First-principles data

Compound, Symmetry, Case, Theory, Remark, Result, measured
GdScS3, "Pnma, orthorhombic", -, HSE06+D3, -, lattice constant a 6.993 Å; lattice constant b 9.348 Å; lattice constant c 6.282 Å, "a = 7.036, b = 9.457, c = 6.383 Å (diffraction, on the paper's own axes)"
SrAuSi3, I4mm, -, r2SCAN0, -, lattice constant a 4.387 Å; lattice constant c 9.967 Å, "a = 4.409, c = 9.947 Å"
manganomanganic oxide, "I4_1/amd, tetragonal", -, rVV10, -, lattice constant a 5.785 Å; lattice constant c 9.483 Å, "a = 5.75, c = 9.42 Å (tetragonal)"
rock-salt europous oxide, -, -, "PET-OMATPES (a learned potential that was trained on r2SCAN), at its own relaxed structure and not DFT's", -, volume 16 Å³ per atom, volume = 17.01 Å³/atom (diffraction)
tungsten(IV) chloride, "C2/m, monoclinic", -, HSE, -, calculated least direct gap 1.43 eV, -
magnesiochromite (magnesium chromite), -, -, optB86b-vdW, -, formation energy -2.4 eV per atom, formation enthalpy = -426.3 kcal/mol (298 K)
rock-salt RbF, Fm-3m, -, BEEF-vdW, -, lattice constant a 5.830 Å, "a = 5.63 Å (NaCl structure, x-ray diffraction)"
β-CdTeO3, Pnma, -, HSE, -, lattice constant a 7.590 Å; lattice constant b 14.462 Å; lattice constant c 11.187 Å, "a = 7.458, b = 14.522, c = 11.046 Å (293 K, diffraction, on the paper's own axes)"
tetragonal bismuth(III) oxychloride, "P4/nmm, tetragonal", -, PBE+D3, the highest of several in any direction, LO phonon at Γ 516 cm⁻¹, -
chalcopyrite CuGaTe2, I-42d, -, revPBE+D3, -, volume 27 Å³ per atom, -
cadmium ferrite (CdFe2O4), -, -, PBE+D3, -, spin moment of Fe 3.60 μB, -
K2Hg3Sn2S8, "Aea2, orthorhombic", geometry optimized at the r²SCAN+rVV10 level, G0W0@r2SCAN, -, calculated least direct gap 3.22 eV, -
Ag2In2GeSe6, "Cc, monoclinic", -, optB86b-vdW, -, calculated band gap 0.3 eV, "band gap = 1.55 eV (300 K, optical absorption edge)"
monoclinic tungsten(IV) oxide, -, -, BEEF-vdW, -, formation energy -1.9 eV per atom, "formation enthalpy = -589.6 kJ/mol (298 K, Kubaschewski thermochemical tables)"
YIG (yttrium iron garnet), -, -, r2SCAN+D3, -, isotropic shear modulus 75.9 GPa; isotropic Young's modulus 198 GPa; isotropic Poisson's ratio 0.304; elastic constant C11 272 GPa; elastic constant C12 116 GPa; elastic constant C13 116 GPa, "shear modulus = 78.1 GPa (garnet, 296 K, Hill average of single-crystal stiffnesses), Young's modulus = 200 GPa (garnet), Poisson's ratio = 0.294 (garnet, 293 K, Hill average of single-crystal elastic constants, ultrasonic pulse), C11 = 269 GPa (single crystal), C12 = 109.5 GPa (garnet)"
K2Sn2S5, "C2/c, monoclinic", -, r2SCAN+D3, -, lattice constant a 11.044 Å; lattice constant b 7.698 Å; lattice constant c 11.617 Å; cell angle β 108.18 degrees, -
Ti2InC MAX phase, -, r²SCAN-relaxed geometry, RPA, -, bulk modulus 134 GPa, "bulk modulus = 148 GPa (211 MAX phase, hexagonal, powder, 300 K, high-pressure synchrotron XRD in DAC)"
2-manganese tetraphosphide, -, -, r2SCAN0, -, formation energy 0.0 eV per atom, -
Sr2SnS3F2, "Pnma, orthorhombic", -, GGA-PBEsol, -, lattice constant a 5.894 Å; lattice constant b 18.801 Å; lattice constant c 5.885 Å, "a = 5.936, b = 18.842, c = 5.949 Å (diffraction, on the paper's own axes)"
tetragonal CeC2, I4/mmm, -, rev-vdW-DF2, -, spin moment of Ce 0.00 μB, "ordered moment = 1.74 μB (for Ce, at 5 K, by neutron diffraction, on a powder)"
stibnite diantimony trisulfide, "Pnma, orthorhombic", -, revPBE+D3, -, longitudinal speed of sound 3.81 km/s; transverse speed of sound 2.21 km/s; Debye temperature 255 K, Debye temperature = 310 K (orthorhombic)
La3LuSe6, "Pnnm, orthorhombic", -, revPBE, -, calculated least direct gap 0.61 eV, "band gap = 1.26 eV (powder, diffuse reflectance)"
bismuthinite (bismuth sulphide), "Pnma, orthorhombic", -, PBE0, -, highest phonon at Γ with LO-TO splitting 318 cm⁻¹, -
hexagonal hafnium diboride, -, -, r2SCAN+D3, -, formation energy -1.1 eV per atom, formation enthalpy = -329 kJ/mol (298 K)
Ba2GaSe4, "P2_1/c, monoclinic", -, PBE0, -, calculated band gap 2.7 eV, band gap = 1.63 eV (UV/vis/NIR diffuse reflectance)
C15 ZrZn2, "Fd-3m, cubic", -, r²SCAN, -, cohesive energy 3.24 eV per atom, -
CuHg(SeO3)2, P21/c, -, MS2, -, formation energy -0.7 eV per atom, -
gamma′-trinickel aluminide, "Pm-3m, cubic", -, HSEsol, -, magnetic moment 0.3 μB per atom, saturation moment per atom = 0.0575 μB (L12)
copper indium ditelluride, "I-42d, tetragonal", -, rVV10, -, isotropic shear modulus 17.8 GPa; isotropic Young's modulus 47.0 GPa; isotropic Poisson's ratio 0.319; elastic constant C11 57.8 GPa; elastic constant C12 36.6 GPa; elastic constant C13 35.7 GPa, "Young's modulus = 64 GPa (chalcopyrite, ultrasound), Poisson's ratio = 0.313"
Cs2NaBiCl6, Fm-3m, -, rVV10, -, formation energy -1.8 eV per atom, -
Sr3Cu2Sc2O5S2, "I4/mmm, tetragonal", -, optB88-vdW, -, lattice constant a 4.083 Å; lattice constant c 25.915 Å, "a = 4.07, c = 26.02 Å (powder X-ray diffraction)"
Na2Be4(B2O5)(BO3)2, "P1, triclinic", -, HSEsol, -, lattice constant a 8.782 Å; lattice constant b 12.693 Å; lattice constant c 15.142 Å; cell angle α 89.98 degrees; cell angle β 89.97 degrees; cell angle γ 69.68 degrees, -